* Hg-1223 (HgBa2Ca2Cu3O8), +0.5% biaxial strain in the (001) plane: PET-OMAD-S (machine-learned potential) average volume per atom 14.7 A^3/atom
* CaZrO3 [P3m1], -1% biaxial strain in the (0001) plane: PBE strain energy per atom 2.562 meV per atom, mean in-plane normal stress in the tension-positive convention -3.237 GPa
* Mo4Re [C2/m], +0.5% biaxial strain in the (001) plane: PET-OMat-S (machine-learned potential) strain energy per atom 0.994 meV per atom, mean in-plane normal stress in the tension-positive convention 2.029 GPa
* ordered HfS0.5Se1.5 [P3m1]: optB88-vdW calculated minimum direct energy gap 1.291 eV [measured: HfS0.5Se1.5 (alloy, P-3m1): band gap = 1.35 eV (300 K, optical absorption edge)]